DFT results

Q: What does HSEsol give for TiSn3O8 (Immm) (-1.5% uniaxial strain along [100])?
A: The calculated direct band gap is 3.406 eV.

Task: estimate the PBE result for cubic perovskite KNiF3 (Pm-3m) (+3% biaxial strain in the (001) plane).
Answer: highest Γ-point phonon frequency of the simulation cell 445.7 cm⁻¹, largest atomic spin magnetic moment 1.560 μ_B, total energy per atom referenced to zero strain 10.43 meV atom⁻¹ and average in-plane stress (tensile positive) 3.902 GPa
Experiment gives unstrained KNiF3 (perovskite, Pm-3m) an ordered moment of 2.2 μB (for Ni).

Q: What does r²SCAN give for Cu3 Ni1 (R-3m) (remark: doubtful)?
A: The mean Fermi speed is 5.799 10⁵ m/s.

Task: estimate the HSE06@PBE result for rock-salt CsF (Fm-3m).
Answer: calculated direct band gap 7.726 eV

Task: estimate the PET-OMat-S (machine-learned potential) result for Nb1 O4 Sc1 (Cmmm) (-1.5% uniaxial strain along [010]).
Answer: cell volume per atom 12.2 Å3/atom

Q: What does LDA give for O3 Pb1 Zr1 (Amm2) (+1% biaxial strain in the (001) plane)?
A: The cell volume per atom is 14.2 Å3/atom.
Experiment gives unstrained O3 Pb1 Zr1 (Amm2) a volume of 14.36 Å³/atom (diffraction).

Task: estimate the LDA result for ordered ReSe1.5Te0.5 (P3m1) (on the lattice of W2Se3Te).
Answer: DOS near E_F (about ±0.2 eV) 0.867 states/eV per atom and largest atomic spin magnetic moment 0.000 μ_B

Q: What does LDA give for I4 S1 Sb4 Se3 (Pm) (+1% uniaxial strain along [100])?
A: The calculated VBM–CBM gap is 1.18 eV.